Simulation summary

Calculations on Co_{Ti} (site 2 of 3) in dititanium trisulfide [R-3] (1 in every 12 substituted) with HSE (remark: doubtful) yield a net spin moment of the cell of 1 μB.
Calculations on v_{C}^× (next to 3 Ta and 3 W) in Ta5W2VC8 [Cm] (48 atoms/cell) with r²SCAN yield a density of states within about 0.4 eV of the Fermi level of 0.342 states/eV per atom.
Calculations on a neutral La interstitial in La2Pt3AuSi4 [P-4m2] (30-atom cell, from the pure elements) with r2SCAN+rVV10 yield a defect formation energy of 4.83 eV.
Calculations on Si substituting for Al (site 3 of 4) in ScAlN2 [Pm] (1 in 8) with LDA (remark: doubtful: it includes the strain energy of another functional's geometry) yield a substitution energy of 1.38 eV.
With GGA-PBEsol, we obtain for YCu4 (001) [I4/mmm] (4.4 Å thick film) a density of states within about 0.2 eV of the Fermi level of 0.576 states/eV per atom.
With HSE, we obtain for Zr2Ti2C3 [C2/m] (remark: doubtful: it includes the strain energy of another functional's geometry) an energy of formation of -0.97 eV per atom.
With HSE, we obtain for the (110) surface of Ba3MgAg2 [P4/mmm] (11.4 Å film) a work function of 2.34 eV.
With HISS, we obtain for a (100)-oriented film of BaMgGa3 (t ≈ 14 Å, outermost Ga atoms replaced with Al) a work function of 3.51 eV.
Calculations on MgNi5 [Cmmm] with GGA-PBEsol yield an energy of formation of -0.02 eV per atom.
Calculations on ScTiCo2 [P4/mmm] with r²SCAN (remark: doubtful) yield an energy of formation of -0.41 eV per atom.
With r²SCAN, we obtain for the (110) surface of VRhNiZn [P4mm] (3.8 Å film) a density of states within about 0.2 eV of the Fermi level of 0.926 states/eV per atom.
With GGA-PBEsol, we obtain for La2NiO4 [Cmce] a lattice constant a of 5.297 Å, a lattice constant b of 12.80 Å and a lattice constant c of 5.346 Å. Measurements on it find a = 5.45, b = 12.512, c = 5.527 Å (diffraction, on the paper's own axes).
With GGA-PBEsol, we obtain for a neutral S vacancy (site 5 of 6) in a sheet of Sb3AsS6 (40-atom cell) a height between the outermost atoms of 5.301 Å, a mean outward shift of the defect site's first shell of neighbours of -0.241 Å and a largest shift of a host atom of 0.247 Å.
With MACE-MPA-0 (machine-learned potential), we obtain for PuPd2Si2 [I4/mmm] (remark: not the ground state) a volume of 17.4 Å³ per atom.
Calculations on a sheet of CaMnCl6 [C2] (2 layers) with r2SCAN+rVV10 yield an ionization potential of 8.13 eV.
With HSE, we obtain for Si substituting for Te in wurtzite MgTe [P63mc] (1 in 18) (remark: doubtful: the run may have ended in a false, metastable or unconverged electronic or spin state) a computed widest gap near the Fermi level of 1.396 eV and a computed gap between filled and empty levels of 0.000 eV. In experiments on undoped MgTe (β, wurtzite, P63mc), the band gap is 3.49 eV (direct).
Calculations on ScCrO4 [I4_1/amd] with HSE yield a density of states within about 0.4 eV of the Fermi level of 0.004 states/eV per atom and a largest spin moment on one atom of 0.848 μB.
Calculations on Sc3Rh2In3 (10-10) [P-62m] (6.4 Å thick film) with HISS yield a density of states within about 0.2 eV of the Fermi level of 0.607 states/eV per atom.
With HSE, we obtain for V_{In}^× (next to 2 As and 2 P) in In4GaP4As [I-4m2] (30 atoms/cell) a computed widest gap near the Fermi level of 0.725 eV and a computed gap between filled and empty levels of 0.000 eV.
Calculations on O_{i}^× in lacroixite (NaAlPO4F) (48 atoms/cell) with DSH yield a computed widest gap near the Fermi level of 10.23 eV and a computed gap between filled and empty levels of 10.23 eV.
Calculations on RuGa2 [Fddd] with GGA-PBEsol yield an energy of formation of -0.45 eV per atom. Experiment gives it a formation enthalpy of -123 kJ/mol, or -0.425 eV per atom (give or take 0.017, by direct synthesis calorimetry).
With rev-vdW-DF2, we obtain for Ir5Pt (100) [Cmmm] (7.7 Å thick film) (remark: doubtful: it includes the strain energy of another functional's geometry) a surface energy of 3.24 J/m².
Calculations on Cd5Zn2STe6 [P1] with HSE yield a computed widest gap near the Fermi level of 1.566 eV and a computed gap between filled and empty levels of 1.566 eV.
Calculations on Sc6Te2Se [C2/m] with r2SCAN+SOC yield a density of states within about 0.4 eV of the Fermi level of 0.788 states/eV per atom.